Calculations on FrCuCl2 in #63 with r2SCAN+rVV10 yield an electron m* (∥ a) of 0.26 m_e, an electron mass parallel to the b-axis of 0.33 m_e and an effective mass of electrons along the crystallographic c axis of 0.43 m_e.

With r2SCAN+rVV10, we obtain for PbYInCl6 in P-31c an electron effective mass in the ab plane of 1.4 m_e and an effective mass of electrons along the crystallographic c axis of 3.0 m_e.

Calculations on Na2DyIO6 in P21/c with DFT (r2SCAN) yield an electron effective mass at 2° from c* of 0.65 m_e, an electron mass parallel to the b-axis of 0.69 m_e and a conduction-band effective mass at 2° from the a axis of 0.76 m_e.

With r2SCAN+rVV10, we obtain for Rb3K3PuBr8 in #166 an electron effective mass in the ab plane of 0.39 m_e and an effective mass of electrons along the crystallographic c axis of 0.40 m_e.

Calculations on K2Fe(AsO4)2 in P-3 with r2SCAN+U yield an electron effective mass in the ab plane of 35 m_e.

With r2SCAN+rVV10, we obtain for CsTl2LaCl6 in R3 an electron effective mass in the ab plane of 31 m_e and an effective mass of electrons along the crystallographic c axis of 31 m_e.

Calculations on BaAsF5 in #2 with DFT (r2SCAN) yield an electron effective mass at 20° from c* of 3.3 m_e, a conduction-band effective mass at 19° from [110] of 3.7 m_e and a conduction-band effective mass at 29° from the a axis of 9.3 m_e.

With r2SCAN+rVV10, we obtain for Sr4RhBr5 in #12 an electron mass parallel to the b-axis of 0.21 m_e, a me* at 3° from c of 2.2 m_e and an effective electron mass at 3° to the a* axis of 9.3 m_e.

Calculations on CuUCl6 in #8 with r2SCAN+rVV10 yield an electron m* (∥ a) of 12 m_e.

Calculations on K2Sb2(SO4)F6 in P21/c with DFT (r2SCAN) yield a conduction-band effective mass at 24° from [101] of 2.2 m_e, an electron mass parallel to the b-axis of 3.0 m_e and a conduction-band effective mass at 16° from [10−1] of 45 m_e.

With DFT (r2SCAN), we obtain for NdAgP4O12 in #14 an electron m* (∥ a) of 0.60 m_e, an electron mass parallel to the b-axis of 0.65 m_e and an effective electron mass along c* of 0.65 m_e.

Calculations on β-BiI in C2/m with r2SCAN+rVV10 yield an electron mass parallel to the b-axis of 0.11 m_e, a conduction-band effective mass at 2° from the a axis of 0.23 m_e and an electron effective mass at 2° from c* of 2.3 m_e. Measurements on it find an electron mass of 0.15 m_e (2.6e+18 carriers per cm³, in the basal plane, Shubnikov-de Haas cyclotron mass).

With r2SCAN+rVV10, we obtain for RbNa2AcBr6 in #146 an electron effective mass in the ab plane of 0.38 m_e and an effective mass of electrons along the crystallographic c axis of 0.39 m_e.

With r2SCAN+rVV10, we obtain for BaMgCdAs2 in #156 an electron effective mass in the ab plane of 0.11 m_e and an effective mass of electrons along the crystallographic c axis of 0.17 m_e.

Calculations on ordered BaTe0.2S0.8 in #12 with r2SCAN+rVV10 yield a conduction-band effective mass at 7° from [10−1] of 0.45 m_e and an electron effective mass perpendicular to that direction of 0.43 m_e.

With DFT (r2SCAN), we obtain for RbTa(AsO4)2 in C2/m an electron mass parallel to the b-axis of 0.62 m_e, an electron m* (∥ a) of 0.90 m_e and an effective electron mass along c* of 22 m_e.